Computed values

Ba2Ag4HgAl5 in Amm2
functional: DFT-r2SCAN
incompressibility: 61 GPa

Li2CO3 in Cc
functional: DFT-r2SCAN
incompressibility: 36 GPa
lab value: Li2CO3 (C2/c): bulk modulus 31.5 GPa (powder, high-pressure neutron diffraction)

Ca2AuBi in Amm2
functional: r²SCAN+rVV10
incompressibility: 45 GPa

β-Nb2C in P-31m
functional: DFT-PBE
incompressibility: 240 GPa

NaNbO3 in Pm-3m
functional: DFT-PBE
incompressibility: 182 GPa
lab value: NaNbO3 (Pbcm): bulk modulus 157.5 GPa (298 K)

CaTiN2 in R-3m
functional: DFT-r2SCAN
incompressibility: 192 GPa

Y3BeB5 in P-62m
functional: DFT-PBE
incompressibility: 143 GPa

YNiGaGe2 in Cmmm
functional: DFT-r2SCAN
incompressibility: 102 GPa

KLaO2 in R-3m
functional: r²SCAN+rVV10
incompressibility: 74 GPa

BeWN2 in R3m
functional: DFT-r2SCAN
incompressibility: 307 GPa

La2Lu2Ni3O9 in C2/m
functional: DFT-r2SCAN
incompressibility: 150 GPa

AlB2-type TaB2 in P6/mmm
functional: DFT-r2SCAN
incompressibility: 317 GPa
lab value: bulk modulus 336.3 GPa (AlB2-type hexagonal, powder, equation of state from high-pressure X-ray diffraction)

BaMoAl4Ge2 in P4/mmm
functional: DFT-r2SCAN
incompressibility: 70 GPa

rocksalt VC
functional: DFT-r2SCAN
incompressibility: 323 GPa

NaRh6Zn4Sn in I4/mmm
functional: DFT-r2SCAN
incompressibility: 169 GPa

cubic antiperovskite Ca3SnO
functional: DFT-r2SCAN
incompressibility: 60 GPa

HfCo4Ge2 in P42/mnm, no spin
functional: DFT-PBE
incompressibility: 191 GPa

NiAs-type RhBi
functional: DFT-r2SCAN
incompressibility: 128 GPa

LiYBi2 in P4/nmm
functional: DFT-r2SCAN
incompressibility: 46 GPa

V4AlGeC2 in P-6m2
functional: DFT-r2SCAN
incompressibility: 193 GPa

CsZrTe2 in P63/mmc
functional: DFT-r2SCAN
incompressibility: 31 GPa

ReTeSe in F-43m
functional: DFT-r2SCAN
incompressibility: 81 GPa

NdNbN2 in Fd-3m
functional: DFT-PBE
incompressibility: 214 GPa

CaY2Se4 in I-42d
functional: DFT-PBE
incompressibility: 54 GPa